{"compound": "LaTeSe2O", "space_group": "P4/nmm, tetragonal", "system": "(100) face, 8.2 Å slab", "method": "BEEF-vdW", "mean density of states in a window of roughly ±0.2 eV centred on EF [states/eV per atom]": 0.452}
{"compound": "SrCa2WN4", "space_group": "Pmn2_1, orthorhombic", "method": "M05-2X", "calculated max. energy gap near EF [eV]": 6.128, "calculated energy separation between the highest filled and lowest empty states [eV]": 6.128}
{"compound": "chalcopyrite AgAlSe2", "space_group": "I-42d, tetragonal", "system": "Te_{Se} center, on 1 of 16 sublattice sites", "method": "DFT-PBEsol", "calculated max. energy gap near EF [eV]": 1.048, "calculated energy separation between the highest filled and lowest empty states [eV]": 1.048, "observed": "undoped AgAlSe2 (I-42d): band gap = 2.7 eV (powder, diffuse reflectance)"}
{"compound": "Al2SiSe", "space_group": "I-42d, tetragonal", "method": "SevenNet-l3i5 (machine-learned potential)", "bulk modulus B [GPa]": 60}
{"compound": "AgGaP2Se5S", "space_group": "P1", "method": "rev-vdW-DF2", "energy at which optical absorption first reaches 10 per micrometre [eV]": 1.802, "R(589 nm) [%]": 38.42, "optical constant n at 589 nm": 3.941, "imaginary refractive index (589 nm)": 1.088, "optical constant n at 193 nm": 2.063, "imaginary refractive index (193 nm)": 2.497}
{"compound": "CuCNS", "space_group": "P63mc", "system": "Rh substituting for Cu, 5.56% Rh", "method": "DFT-r2SCAN", "total magnetization of the cell [Bohr magnetons]": 2, "maximum local spin moment [Bohr magnetons]": 1.078}
{"compound": "Nb2ZnAl3", "space_group": "P63/mmc", "system": "(10-10) surface, 13.3 Å film", "method": "DFT-PBEsol", "E_vac − EF [eV]": 4.24}
{"compound": "Mg2ScSn3", "system": "(100) surface slab, ~9 Å thick ({110} of the parent tetragonal lattice)", "method": "DFT-r2SCAN", "mean density of states in a window of roughly ±0.2 eV centred on EF [states/eV per atom]": 0.497}
{"compound": "VSn4Se10", "space_group": "C2/m, monoclinic", "system": "atomically thin sheet, 1 monolayer", "method": "rVV10", "calculated Eg [eV]": 0.00}
{"compound": "ordered Ga0.5Al0.5As", "space_group": "P-3m1, trigonal", "system": "(11-20) face, 9.4 Å slab", "method": "DFT-HSE06", "remark": "doubtful: the cell's symmetry or starting geometry may have kept it from a lower structure", "mean density of states in a window of roughly ±0.2 eV centred on EF [states/eV per atom]": 0.262}
{"compound": "CaPSe3", "space_group": "P21/c", "system": "(100) surface, 11.3 Å film", "method": "DFT-PBEsol", "E_vac − E_VBM [eV]": 5.46}
{"compound": "CsK3V4N8", "space_group": "P-4m2", "method": "OFR2", "V/N [Å3/atom]": 17.4}